Simulation summary

Task: estimate the AM05 result for C15 CaPd2 [Fd-3m] (at 6 GPa).
Answer: density of states N(E) averaged over approximately E_F ± 0.2 eV 0.571 states/eV per atom

Q: What does r²SCAN+rVV10 give for ordered In₀.₇₅Ga₀.₂₅Se₀.₇₅S₀.₂₅ [P3m1] (under an applied pressure of 8 GPa)?
A: The lowest zone-center optical phonon frequency (negative if imaginary) is 35.02 cm-1.

Q: What does PET-OMat-S (machine-learned potential) give for ScGaTa2O8 [Imm2] (at 7.5 GPa)?
A: The volume per atom is 11.3 A^3/atom.

Task: estimate the PBEsol result for TiV3O6 [R3].
Answer: electronic density of states at the Fermi level N(E_F) 0.581 states/eV per atom, spin polarization ratio near the Fermi energy 38.23 % and largest local spin magnetic moment μ_spin 1.209 Bohr magnetons

Task: estimate the PBEsol result for β-germanium nitride (biaxial ε_∥ = +1%, (0001) plane) (remark: doubtful).
Answer: directionally averaged hole effective mass (harmonic mean) 3.772 m_0 and strain energy 2.770 meV/atom

Q: What does PBE give for RbK₂Mn₂F₇ [I4/mmm] (remark: not the ground state)?
A: The CBM effective mass is 0.51 m_0.

Task: estimate the PBEsol result for ordered Mg₀.₅Zn₀.₅O [Cm].
Answer: formation energy -2.10 eV per atom

Q: What does PBEsol give for Li₃Pt [Fm-3m] (remark: doubtful)?
A: The lattice constant a is 6.049 angstrom and the average distance from each atom to its closest neighbor is 2.619 angstrom.

Q: What does PBE give for B1 manganese(II) oxide (remark: not the ground state; doubtful; without LO-TO splitting)?
A: The top zone-centre optical mode is 277 cm-1.
Experimentally, it has a highest zone-centre phonon of 293.6 cm⁻¹ (rhombohedrally distorted rock salt, type-II antiferromagnetic, single crystal, 4.3 K, inelastic neutron scattering).

Task: estimate the PBE0 result for TiSi₃O₈ [C2/m] (cell parameters taken from GeSi₃O₈).
Answer: computed minimum vertical band gap 4.387 eV

Q: What does PBE give for ScFe₆Sn₆ [P6/mmm]?
A: The formation energy is -0.10 eV per atom.

Task: estimate the SevenNet-l3i5 (machine-learned potential) result for Mg₃SnO [Pm-3m].
Answer: formation energy -1.07 eV per atom

Q: What does LDA give for ordered Hf₀.₅Zr₀.₅S₀.₇₅Se₁.₂₅ [P3m1] (biaxial ε_∥ = +1%, (0001) plane) (remark: doubtful: the gap is so narrow that the bands may be inverted)?
A: The CBM effective mass is 0.44 m_0.

Q: What does MACE-MPA-0+D3(BJ) (machine-learned potential) give for CdScAlO4 [R3m]?
A: The formation energy is -2.52 eV per atom.

Q: What does PBE give for Sr₃PbF₈ [Cmmm]?
A: The formation energy is -3.55 eV per atom.

Task: estimate the PBEsol result for CoRuSi₄ [I4₁/amd].
Answer: volume per atom 13.6 A^3/atom

Q: What does MACE-MPA-0 (machine-learned potential) give for In₄Al₂B₂Sb₃As₅ [Amm2] (+2.25% [100]/[010] shear strain)?
A: The strain energy is 0.549 meV/atom and the shear stress is 0.300 GPa.

Task: estimate the PBEsol result for RuPt2NiGe4 [Pm].
Answer: formation energy -0.42 eV per atom

Task: estimate the r2SCAN result for Sc₂CO [P-6m2].
Answer: density of states N(E) averaged over approximately E_F ± 0.2 eV 0.036 states/eV per atom

Task: estimate the PBE+D3(BJ) result for ZnSn₃O₄ [I4mm] (-2% [001] uniaxial strain).
Answer: mean ε_trans 0.140 %

Task: estimate the PBE result for Pb₂SrF₆ [I4/mmm].
Answer: volume per atom 18.6 A^3/atom

Task: estimate the PBE+D3(BJ) result for Ir₃Ni₂Ge₂Si₃ [Cmmm] (cell parameters taken from Co₃Ni₂Ge₂Si₃).
Answer: density of states N(E) averaged over approximately E_F ± 0.2 eV 0.377 states/eV per atom

Task: estimate the PBEsol result for tantalum pentoxide [Cmmm].
Answer: volume per atom 13.6 A^3/atom
In the lab, Ta2O5 (Pmmm) shows a volume of 12.73 Å³/atom (diffraction).

Q: What does PBE give for In3GaN4 [P3m1] (+0.8% uniaxial strain along [0001])?
A: The computed energy band gap is 0.00 eV.